Q: What does r²SCAN give for a (11-23)-oriented rhombohedral Ga3Co6Mn6Ge surface (space group R3m, No. 160)?
A: The surface energy is 2.0 J/m².

Task: estimate the r²SCAN result for rhombohedral PbCa3Se4 (space group R-3m, No. 166).
Answer: net moment 0.0 μB per atom

Q: What does r²SCAN give for a (001)-oriented tetragonal Tc5Si3 surface (space group I4/mcm, No. 140)?
A: The surface energy is 2.2 J/m².

In experiments on CsSb2F7 (C2/c), the volume is 18.57 Å³/atom (diffraction).
Q: What does r²SCAN give for monoclinic CsSb2F7 (space group C2/c, No. 15)?
A: The volume is 18 Å³ per atom.

Q: What does r²SCAN give for AlB2-type thorium disilicide?
A: The net moment is 0.0 μB per atom.

Q: What does Boltzmann equation in r2SCAN give for monoclinic Sc2GeO5 (space group C2/c, No. 15)?
A: The share of the lattice thermal conductivity that is tunnelling between modes at 300 K by the Boltzmann equation in r2SCAN is 7.96 %, the lattice thermal conductivity in r2SCAN at 300 K in the worst direction is 9.08 W/(m K) and the mean width of the phonons, as a share of their frequency, at 300 K by the Boltzmann equation in r2SCAN is 1.25 %.

Task: estimate the r²SCAN result for rhombohedral Ho4S3 (space group R-3m, No. 166).
Answer: product of λ and the phonons' mean square energy in r2SCAN 91 meV² and logarithmic mean energy of the phonons that couple 12.2 meV

Task: estimate the HSEsol result for schafarzikite-type zinc antimonite.
Answer: net moment 0.0 μB per atom

Task: estimate the r²SCAN result for a (01-12)-oriented trigonal TiSc2N3 surface (space group P-3m1, No. 164).
Answer: surface energy 1.4 J/m²

Q: What does r²SCAN give for monoclinic Ag3Pd6Te (space group C2/m, No. 12)?
A: The volume is 16 Å³ per atom.

Task: estimate the r²SCAN result for the (111) surface of ZrIrBi (space group F-43m) (remark: may be polar).
Answer: surface energy 1.6 J/m²

Task: estimate the strained cells' levels (r2SCAN, without spin-orbit coupling) result for defect chalcopyrite ZnGa2S4 (space group I-4).
Answer: holes' deformation potential 1.4 eV

Task: estimate the HSE result for tetragonal ZrGe2O6 (space group P42/mnm, No. 136).
Answer: complexity factor of the electrons in HSE06 1.2, electron mass in HSE06, in the lightest direction 0.44 mₑ, electron mass in HSE06, in the heaviest direction 1.18 mₑ, least vertical distance from the electrons' band to the next, near its edge, in HSE06 0.08 eV, assured complexity factor of the electrons in HSE06 1.2 and assured density-of-states mass of the electrons in HSE06 0.84 mₑ

Task: estimate the Boltzmann equation in r2SCAN, with H's mass set to 19 result for YHS (space group P-6m2) (temperature: 300, mass of: H, mass: 19.0).
Answer: mean lattice thermal conductivity at 300 K by the Boltzmann equation in r2SCAN, with one element's mass changed 16.91 W/(m K), lattice thermal conductivity in its best direction at 300 K by the Boltzmann equation in r2SCAN, with one element's mass changed 18.82 W/(m K), lattice thermal conductivity in its worst direction at 300 K by the Boltzmann equation in r2SCAN, with one element's mass changed 13.09 W/(m K), ratio of the best direction's lattice thermal conductivity to the worst's at 300 K by the Boltzmann equation in r2SCAN, with one element's mass changed 1.44, mean lattice thermal conductivity with one isotope of each element at 300 K by the Boltzmann equation in r2SCAN, with one element's mass changed 17.23 W/(m K) and mean width of the phonons, as a share of their frequency, at 300 K by the Boltzmann equation in r2SCAN, with one element's mass changed 0.50 %

Task: estimate the r²SCAN result for Pr3Mg2Ga9 (space group Immm).
Answer: density 6.37 g/cm³, energy above competing phases 31 meV/atom and states at Fermi level 0.30 per eV per atom

Q: What does HSE give for rhombohedral copper aluminium disulphide (space group R-3m, No. 166)?
A: The energy of formation is -0.9 eV per atom.

Q: What does Boltzmann equation in r2SCAN, with Sn's mass set to 72.6 give for ilmenite zinc tin trioxide (temperature: 300, mass of: Sn, mass: 72.6)?
A: The mean lattice thermal conductivity at 300 K by the Boltzmann equation in r2SCAN, with one element's mass changed is 7.10 W/(m K), the lattice thermal conductivity in its best direction at 300 K by the Boltzmann equation in r2SCAN, with one element's mass changed is 7.85 W/(m K), the lattice thermal conductivity in its worst direction at 300 K by the Boltzmann equation in r2SCAN, with one element's mass changed is 5.61 W/(m K), the ratio of the best direction's lattice thermal conductivity to the worst's at 300 K by the Boltzmann equation in r2SCAN, with one element's mass changed is 1.40, the mean lattice thermal conductivity with one isotope of each element at 300 K by the Boltzmann equation in r2SCAN, with one element's mass changed is 7.18 W/(m K) and the mean width of the phonons, as a share of their frequency, at 300 K by the Boltzmann equation in r2SCAN, with one element's mass changed is 2.20 %.

Task: estimate the r²SCAN result for a (112)-oriented orthorhombic Cd3Ba4Na surface (space group Pmmm, No. 47).
Answer: surface energy 0.4 J/m²

Q: What does r²SCAN give for tetragonal AlZn2CuS4 (space group I-4, No. 82)?
A: The calculated least direct gap is 2.18 eV.

Task: estimate the the Bethe-Salpeter equation for an X-ray absorption spectrum (on r2SCAN's bands) result for trigonal CuLuS2 (space group P3m1, No. 156) (remark: at one of S's 2 sites).
Answer: cross-section at the first peak of the S K edge by the Bethe-Salpeter equation 0.21 Mb

Q: What does r²SCAN give for orthorhombic Ga3Mg3Li (space group Cmcm, No. 63)?
A: The volume is 19 Å³ per atom.

Q: What does r²SCAN give for monoclinic Y2CaTe4 (space group P2/m, No. 10)?
A: The net moment is 0.0 μB per atom.

Q: What does Boltzmann equation in r2SCAN give for orthorhombic ordered Sc0.25Al0.75N (space group Amm2, No. 38)?
A: The share of the lattice thermal conductivity that is tunnelling between modes at 300 K by the Boltzmann equation in r2SCAN is 0.00 %, the ratio of the best direction's lattice thermal conductivity to the worst's at 300 K by the Boltzmann equation in r2SCAN is 1.67, the lattice thermal conductivity in its worst direction at 300 K by the Boltzmann equation in r2SCAN is 70.24 W/(m K), the mean width of the phonons, as a share of their frequency, in r2SCAN at 300 K is 0.3 % and the mean lattice thermal conductivity in r2SCAN at 300 K is 86.54 W/(m K).

Task: estimate the TASK result for rhombohedral AgAsO3 (space group R-3, No. 148).
Answer: calculated excess of the least direct gap over the band gap in TASK 0.00 eV

Task: estimate the r²SCAN result for a (104)-oriented tetragonal Ru3Ti5 surface (space group P4/mmm, No. 123).
Answer: work function 4.6 eV

Task: estimate the r²SCAN result for tetragonal CdAg2SiS4 (space group I-42m, No. 121).
Answer: lattice thermal conductivity in its best direction at 300 K by the Boltzmann equation in r2SCAN 0.66 W/(m K)

Task: estimate the r²SCAN result for orthorhombic ZnCo2Y2 (space group Immm, No. 71).
Answer: volume 19 Å³ per atom

Q: What does r²SCAN give for the (211) surface of fluorite-type PtSn2 (space group Fm-3m)?
A: The work function is 4.5 eV.

Q: What does GGA-PBEsol give for hexagonal NbTi8 (space group P6/mmm, No. 191)?
A: The density is 5.28 g/cm³, the energy above competing phases is 39 meV/atom and the states at Fermi level is 1.16 per eV per atom.

Task: estimate the r2SCAN+rVV10 result for orthorhombic La3SiSb (space group Pnma, No. 62).
Answer: density 5.80 g/cm³, energy above competing phases 45 meV/atom, cohesive energy 5.03 eV/atom and states at Fermi level 0.66 per eV per atom

Q: What does r²SCAN give for Ta2Au (space group Fmmm)?
A: The shear modulus is 61 GPa and the Young's modulus is 167 GPa.

Task: estimate the r²SCAN result for a (310)-oriented tetragonal pentaniobium trisilicide surface (space group I4/mcm, No. 140).
Answer: work function 4.0 eV